Computed values

We ran PET-OMat-S (machine-learned potential) on Fe₃PtNi₄ (C2/m) and found that its atomic volume is 11.8 Å^3/atom.
We ran MS0 on Ce₂O₂Cl₅ (Cmmm) and found that its atomic volume is 27.0 Å^3/atom.
Experimentally, unstrained MoAs2 (C2) has a volume of 16.77 Å³/atom (diffraction). When molybdenum diarsenide (MoAs₂) (Cmc2₁) (-1% biaxial strain parallel to (001)) is calculated with r²SCAN-L, the atomic volume is 17.1 Å^3/atom.
When In₅NAs₂Sb₂ (R3m) is calculated with HSE06, the atomic volume is 28.2 Å^3/atom.
As measured, BaSn (Cmcm) has a volume of 38.53 Å³/atom (diffraction). We ran MACE-MPA-0 (machine-learned potential) on BaSn (P6₃/mmc) and found that its atomic volume is 43.5 Å^3/atom.
When C2H9N4O4As (Cc) (at 1.5 GPa) is calculated with rVV10, the atomic volume is 8.6 Å^3/atom.
Measurements on C10H14MgN4O8 (P-1) at ambient pressure find a volume of 9.69 Å³/atom (293 K, diffraction). When C₁₀H₁₄MgN₄O₈ (P1̄) (at 3 gigapascals) is calculated with r²SCAN+rVV10, the atomic volume is 8.0 Å^3/atom.
We ran r2SCAN on Mn2FeRh2CoAl2 (P-4m2) (remark: doubtful) and found that its atomic volume is 13.1 Å^3/atom.
We ran PBEsol on Ag2CdGeS3Se (Cm) and found that its atomic volume is 23.0 Å^3/atom.
We ran optB88-vdW on Mg₃MoO₆ (R3) and found that its atomic volume is 10.8 Å^3/atom.
We ran PBEsol on Pb₅SnS₆ (C2/m) and found that its atomic volume is 25.2 Å^3/atom.
We ran r2SCAN on Y₂PbC (P6₃/mmc) and found that its atomic volume is 23.0 Å^3/atom.